DFT results

rhombohedral Sr7CaZr8B16O48 (R-3); r2SCAN0; calculated band gap 7.70 eV
rhombohedral magnesium trifluoromethanesulfonate (R-3); HSE06; calculated band gap 8.98 eV
B3 beryllium sulphide; HSE06; calculated band gap 4.08 eV; vs experimental value: band gap = 5.5 eV
tetragonal SnMg2GeP4 (I-4); r2SCANh; calculated band gap 2.35 eV
monoclinic HgCu2GeTeS3 (Cm); HSE06; calculated band gap 0.88 eV
tetragonal Sr2PoO (P4/nmm); HSE06; calculated band gap 2.63 eV
zabuyelite (Li2CO3) (C2/c); HSE06; calculated band gap 7.18 eV; vs experimental value: optical gap = 7.5 eV (roughly, between 7.1 and 7.6 eV by the onset's assumed shape, at 295 K, by reflection electron energy loss spectroscopy)
orthorhombic In2BaTe2Se2 (Cccm); HSE06; calculated band gap 2.33 eV
Au3InBi2 (Cmcm); r2SCAN+rVV10; calculated band gap 0.00 eV
orthorhombic CrAlMgS4 (Imma); HSE06; calculated band gap 2.81 eV
triclinic Al8Ag16B8OS31 (P1); B3LYP; calculated band gap 3.26 eV
BaSn2S3 (P21/m); G0W0 with spin-orbit coupling; calculated band gap 2.17 eV
orthorhombic Sc2BaTe4 (Pnma); HSE06; calculated band gap 1.05 eV
cubic Co2ZnS4 (Fd-3m); HSE06; calculated band gap 1.73 eV
KNa2BN2 (I4/mmm); HSE06; calculated band gap 3.09 eV
LiTaSiO5 (P21/c); HSE06; calculated band gap 5.53 eV